{"formula": "B2AlP2As", "sg": "P3m1", "case": "-1.2% uniaxial strain along [0001]", "xc": "DFT-PBE", "mean atomic volume [Å³/atom]": 15.3}
{"formula": "Hg₄S₂TeSe", "sg": "P-4m2", "xc": "DFT-PBEsol", "mean atomic volume [Å³/atom]": 28.5}
{"formula": "tantalum(V) oxide (Ta₂O₅)", "sg": "Cmmm", "case": "under biaxial strain of +1.6% in the (001) plane", "xc": "DFT-PBEsol", "calculated smallest direct gap [eV]": 2.767, "measured": "unstrained Ta2O5 (Amm2): band gap 4.0 eV (powder, diffuse reflectance)"}
{"formula": "HfTi₇Si₈", "sg": "Pm", "case": "ε = -2.4% along [100], all other strain components zero", "xc": "PET-MAD-S 1.6 (machine-learned potential)", "energy relative to the unstrained structure [meV per atom]": 8.412, "stress along the uniaxial loading direction (positive for tension) [GPa]": -7.580}
{"formula": "hafnium zirconate (HfZrO₄)", "sg": "C2", "xc": "SevenNet-l3i5 (machine-learned potential)", "formation energy [eV per atom]": -3.40}
{"formula": "RuCo", "sg": "P3m1", "case": "[0001] axis strained uniaxially by -0.8%", "xc": "MACE-MPA-0 (machine-learned potential)", "energy relative to the unstrained structure [meV per atom]": 0.982, "stress along the uniaxial loading direction (positive for tension) [GPa]": -3.132}
{"formula": "B2 IrAl", "sg": "Pm-3m", "xc": "DFT-PBE", "average electron speed at the Fermi level [10⁵ m/s]": 4.392, "Voigt–Reuss–Hill shear modulus [GPa]": 93.40, "E_VRH [GPa]": 246.5, "elastic modulus C11 [GPa]": 302.5, "elastic modulus C12 [GPa]": 190.0, "elastic modulus C44 [GPa]": 131.2}
{"formula": "ScAlSb2", "sg": "P3m1", "xc": "DFT-PBEsol", "remark": "doubtful", "directional harmonic mean hole mass ⟨1/m_h*⟩⁻¹ [m_e]": 0.383}
{"formula": "CoPt₂RuSi₄", "sg": "Pm", "case": "6 GPa", "xc": "DFT (LDA)", "DOS within ~0.2 eV of E_F [states/eV per atom]": 0.293, "highest spin magnetic moment among all atomic sites [μB]": 0.001}
{"formula": "WMoO6", "sg": "Pm", "case": "+3% biaxial strain in the (001) plane", "xc": "rVV10", "longest O bond length in the first coordination shell [Å]": 2.015, "ε_zz (z normal to the (001) plane) [%]": -4.079}
{"formula": "hexagonal tungsten(IV) sulfide", "xc": "rVV10", "elastic modulus C13 [GPa]": 12.88, "elastic modulus C33 [GPa]": 57.24, "elastic modulus C44 [GPa]": 14.32, "Poisson's ratio from the Hill-averaged bulk and shear moduli": 0.233}
{"formula": "V₃SiO₈", "sg": "I222", "xc": "DFT-r2SCAN", "net magnetic moment μ [μ_B/atom]": 0.25}
{"formula": "titanium(IV) oxide (TiO₂)", "sg": "C222₁", "xc": "SevenNet-0 (machine-learned potential)", "formation energy [eV per atom]": -3.04, "measured": "TiO2 (TiO2 type): formation enthalpy -945 kJ/mol"}
{"formula": "Sc₂V₂GeSi", "sg": "P4mm", "case": "ε = +2% along [100], all other strain components zero", "xc": "DFT (LDA)", "DOS within ~0.2 eV of E_F [states/eV per atom]": 1.111, "highest spin magnetic moment among all atomic sites [μB]": 0.000}
{"formula": "aluminum orthotantalate (AlTaO₄)", "sg": "C2/m", "case": "under biaxial strain of -3% in the (001) plane", "xc": "DFT-PBEsol", "remark": "doubtful", "directional harmonic mean hole mass ⟨1/m_h*⟩⁻¹ [m_e]": 2.401}
{"formula": "Fe₂PtNi", "sg": "Cmmm", "case": "ε = -3% along [001], all other strain components zero", "xc": "DFT (LDA)", "net magnetic moment μ [μ_B/atom]": 1.54}